First-principles data

[HSE06] thortveitite-type indium pyrosilicate: volume = 12.0 Å³ per atom; vs experiment: volume 11.89 Å³/atom (300 K, diffraction)
[r2SCAN] BaYZn3GaO7 in P63mc: formation energy = -2.41 eV per atom
[DD-RSH-CAM with spin-orbit coupling] monoclinic Cd2HgS3 in No. 9: computed band gap = 1.92 eV
[r²SCAN+rVV10] trigonal In2Te (01-11) surface in No. 164: work function = 3.79 eV
[phonons alone in r²SCAN, at 300 K] ε-FeSi-type nickel monosilicide: mean free path of electrons at 300 K in r2SCAN, with any correction for spin-orbit coupling = 6.8 nm, phonon-limited resistivity at 300 K in r2SCAN, with any correction for spin-orbit coupling = 35.52 μΩ cm
[HSE06] monoclinic potassium scandium double tungstate (KScW2O8) in No. 12: magnetic moment = 0.00 μB per atom
[r²SCAN with independent particles and HSE06's gap, where absorption reaches 1 per μm] rhombohedral ScAlB2O6 in No. 148 (remark: by direct transitions alone, 0.32 eV above the indirect gap): photon energy at which absorption reaches 1 per μm = 6.78 eV
[r2SCAN] Tl2CoF5 in P4/mmm: density = 6.45 g/cm³, energy above competing phases = 35 meV/atom
[r²SCAN+rVV10] rhombohedral SnAsSe3 in No. 160: shear modulus = 18 GPa, Young's modulus = 46 GPa
[r²SCAN+U] triclinic NiAsO3 in No. 1: largest atomic moment = 1.71 μB, magnetisation = 0.00 T, lead of parallel spins over the best other order = -8 meV per magnetic atom
[r²SCAN+U] monoclinic GaCu3Na4O8 in No. 10: computed band gap = 1.03 eV
[r2SCAN] orthorhombic LiGeSbTe3 (010) surface in No. 44: work function = 4.71 eV
[r2SCAN] tetragonal Al5Cu2Hf in No. 139: formation energy = -0.32 eV per atom
[r2SCAN] orthorhombic In2Th3C (010) surface in No. 65: work function = 4.34 eV
[HSE06, on the structure from r²SCAN, of the electrons alone, at long wavelengths] tetragonal BeCdS2 in No. 122: birefringence in HSE06 = 0.077, refractive index in HSE06 = 2.278
[r2SCAN] cubic Al4GaAgS8 in No. 216: computed band gap = 0.61 eV
[r2SCAN] CdSb2O6 in P-31m: volume = 12.8 Å³ per atom
[the bands' velocities (r²SCAN, with PBEsol's spin-orbit correction)] tetragonal AlTc3W2 in No. 123: plasma energy in r2SCAN, with any correction for spin-orbit coupling = 3.73 eV
[r²SCANh] monoclinic CdMg2Se3 in No. 9: volume = 27.0 Å³ per atom
[r²SCAN+rVV10] sulvanite-type copper vanadium selenide (100) surface: ionization energy = 4.52 eV
[r2SCAN] MnFeGa in Pnma, (113) surface: surface energy = 1.81 J/m²
[r²SCAN, from the optical spectrum] CrSi2-type tantalum digermanide: plasma energy of the free electrons = 3.82 eV
[HSE06] rhombohedral Al4ZnAs4Se in No. 160: volume = 23.0 Å³ per atom
[Meep, on r²SCAN+rVV10 with the gap of HSE06] rhombohedral PbSi3Te4 in No. 160: wire-grid extinction ratio at 248 nm = 23.5 dB, wire-grid transmittance at 248 nm = 49 %
[r2SCAN] tetragonal Ga6PdBa (102) surface in No. 123: surface energy = 0.88 J/m²
[r²SCAN, from the elastic constants] orthorhombic LS2 (Li2Si2O5) in No. 37: longitudinal sound speed of a polycrystal = 7.88 km/s, shear sound speed of a polycrystal = 4.62 km/s, Debye temperature from the elastic constants = 678 K
[r²SCAN+rVV10] orthorhombic hafnium diarsenide (HfAs2) in No. 62, (101) slab: surface energy = 1.36 J/m²
[Boltzmann equation in r²SCAN] tetragonal MgAg2GeTe4 in No. 82, temperature: 300: mean lattice thermal conductivity at 300 K by the Boltzmann equation in r2SCAN = 1.05 W/(m K), lattice thermal conductivity in its worst direction at 300 K by the Boltzmann equation in r2SCAN = 1.03 W/(m K), ratio of the best direction's lattice thermal conductivity to the worst's at 300 K by the Boltzmann equation in r2SCAN = 1.08, mean width of the phonons, as a share of their frequency, at 300 K by the Boltzmann equation in r2SCAN = 4.01 %, share of the lattice thermal conductivity that is tunnelling between modes at 300 K by the Boltzmann equation in r2SCAN = 7.49 %
[r2SCAN] La4MgTi3O12 in P-1, (1-10) surface: surface energy = 1.31 J/m²
[Boltzmann equation in r²SCAN, with Ag's mass set to 63.5] monoclinic In2Ag2SeS3 in No. 5, temperature: 300, mass of: Ag, mass: 63.5: mean lattice thermal conductivity at 300 K by the Boltzmann equation in r2SCAN, with one element's mass changed = 1.09 W/(m K), lattice thermal conductivity in its best direction at 300 K by the Boltzmann equation in r2SCAN, with one element's mass changed = 1.34 W/(m K), lattice thermal conductivity in its worst direction at 300 K by the Boltzmann equation in r2SCAN, with one element's mass changed = 0.90 W/(m K), ratio of the best direction's lattice thermal conductivity to the worst's at 300 K by the Boltzmann equation in r2SCAN, with one element's mass changed = 1.49, mean lattice thermal conductivity with one isotope of each element at 300 K by the Boltzmann equation in r2SCAN, with one element's mass changed = 1.10 W/(m K), mean width of the phonons, as a share of their frequency, at 300 K by the Boltzmann equation in r2SCAN, with one element's mass changed = 5.01 %
[r²SCAN+rVV10] cubic cadmium difluoride: density = 6.45 g/cm³, energy above competing phases = -869 meV/atom, cohesive energy = 3.53 eV/atom; vs experiment: density 6.382 g/cm³ (293 K), cohesive energy 229.8 kcal/mol
[r²SCAN+U] BaHo2NiO5 in Immm, (013) surface: surface energy = 1.11 J/m²